Comparing methods with experiment: volume

KAlO2 (Pbca): lab: 14.35 Å³/atom (diffraction); 14.35 Å³/atom (300 K, diffraction) | calculated: LDA 13.54 Å³/atom; PBEsol 14.23 Å³/atom; HSE06 14.38 Å³/atom
Ba3HoRu2O9 (P63/mmc): lab: 14.50 Å³/atom (diffraction) | calculated: r²SCAN 14.51 Å³/atom
Fe2TiO5 (C2/c): lab: 10.43 Å³/atom (diffraction) | calculated: HSE06 10.37 Å³/atom; r²SCAN 10.36 Å³/atom; r2SCAN+U 10.49 Å³/atom
Heusler ScCu2Ga (Fm-3m): lab: 14.59 Å³/atom (diffraction) | calculated: r²SCAN 14.41 Å³/atom; LDA 13.71 Å³/atom; PBE 14.88 Å³/atom
C3H10N10O (P-1): lab: 9.24 Å³/atom (diffraction) | calculated: r2SCAN+rVV10 8.47 Å³/atom
C7H7BrN2O (P-1): lab: 10.96 Å³/atom (295 K, diffraction) | calculated: r2SCAN+rVV10 10.27 Å³/atom; vdW-DF3-opt2 10.24 Å³/atom; r2SCAN+D3(BJ) 10.41 Å³/atom
aluminate sodalite Ca4Al6WO16 (I-43m): lab: 14.85 Å³/atom (diffraction) | calculated: LDA 14.72 Å³/atom; PBE 15.63 Å³/atom; PBE0 15.25 Å³/atom
K9Eu3Si12O32F2 (P-1): lab: 15.32 Å³/atom (296 K, diffraction) | calculated: r²SCAN 15.35 Å³/atom
LaNb7O19 (P321): lab: 12.58 Å³/atom (diffraction) | calculated: r2SCANh 12.51 Å³/atom; HSE06 12.47 Å³/atom; r²SCAN 12.62 Å³/atom
BaCo3(P2O7)2 (P21/c): lab: 11.99 Å³/atom (293 K, diffraction) | calculated: r2SCAN+U 12.09 Å³/atom
BaNiO3 (P63mc): lab: 13.20 Å³/atom (diffraction) | calculated: PBE 13.68 Å³/atom; PBEsol+U 12.96 Å³/atom; PBEsol 12.95 Å³/atom
Sr2B2O5 (P21/c): lab: 13.56 Å³/atom (diffraction); 13.66 Å³/atom (295 K, diffraction) | calculated: r2SCANh 13.6 Å³/atom; r²SCAN 13.66 Å³/atom
BaCu8P4 (I4/m): lab: 15.49 Å³/atom (diffraction) | calculated: PBE 15.58 Å³/atom; r²SCAN 15.18 Å³/atom
MgCo6P4 (P-6m2): lab: 11.62 Å³/atom (diffraction) | calculated: PBEsol 11.01 Å³/atom; r²SCAN 11.16 Å³/atom; LDA 10.8 Å³/atom
K3Bi2V3O12 (C2/c): lab: 15.81 Å³/atom (diffraction) | calculated: r²SCAN 15.8 Å³/atom
LiFeSi2O6 (C2/c): lab: 10.42 Å³/atom (diffraction); 10.42 Å³/atom (298 K, diffraction); 10.39 Å³/atom (diffraction) | calculated: HSE06 10.51 Å³/atom; PBE 10.98 Å³/atom; r²SCAN 10.48 Å³/atom